* FeMn₄Ta₅ [P4/mmm], (110)-oriented surface, 8.6 Å film: hybrid DFT (HSE06) net magnetic moment 0.59 μB per atom
* GaSnTe [R-3m]: rVV10 bulk modulus 28 GPa
* 4Hb-Se₂Ta, Na_Ta (site 2 of 2), 6.25% Na: rVV10 density of states within about 0.4 eV of the Fermi level 0.547 states/eV per atom
* CoNi₄Pd [P3m1], (112̄0)-oriented surface, 6.3 Å film: DFT (r2SCAN) net magnetic moment 0.90 μB per atom
* BaMgAl2Si [Imm2], (010) surface, 9.2 Å film: optB88-vdW work function 3.60 eV
* K₃NaNb₄O₁₂ [Im3̄m]: hybrid DFT (HSE06) (remark: doubtful: the cell and its end members may not have kept one structure) energy of mixing from KNbO3 and NaNbO3 in the Pm-3m structure 1.185 meV/atom
* PuSb [Fm-3m], (001) surface, 9.2 Å film: PBEsol+SOC density of states within about 0.2 eV of the Fermi level 3.696 states/eV per atom, largest spin moment on one atom 4.705 μB, largest orbital moment on one atom, in size 3.033 μB
* Cu₂MoNi₃Ru₂ [Pmm2]: DFT-PBEsol density of states within about 0.4 eV of the Fermi level 1.118 states/eV per atom, shear modulus (Hill average) 78.76 GPa, Young's modulus (Hill average) 213.1 GPa, highest zone-centre vibration of the computed cell 285.6 cm⁻¹, energy of mixing from MoRu4Ni3 and MoCu4Ni3 in the Pmm2 structure 37.94 meV/atom, Poisson's ratio (Hill average) 0.353
* Br₂CY₂ [R3̄m], freestanding sheet, 3 layers: PET-OMAD-S+D3(BJ) (machine-learned potential) cleavage energy 0.47 J/m²
* AsSU [P4/nmm], (001)-oriented surface, 7.9 Å film: HISS theoretical band gap 0.00 eV [lab value: bulk AsSU (P4/nmm): band gap 0 eV (a metal, no gap)]
* CLa₄Se₃ [P2/c], (110)-oriented surface, 10.7 Å film: DFT (r2SCAN) work function 2.34 eV
* Y6AsSb5 [C2/m]: DFT (LDA) density of states within about 0.4 eV of the Fermi level 0.171 states/eV per atom
* Sc2Pd3Sn2 [R3m]: HISS density of states within about 0.4 eV of the Fermi level 0.451 states/eV per atom
* InSnZr [Cmcm], (001)-oriented surface, 6.2 Å film: r²SCAN+SOC work function 4.01 eV
* Bi₂Li₃Nd [P3̄m1]: PBEsol+SOC net magnetic moment 0.54 μB per atom
* CoNi3Cu4 [P4mm], Mg substituting for Cu (site 2 of 3), 1 in 16: PET-OMat-S (machine-learned potential) substitution energy -0.26 eV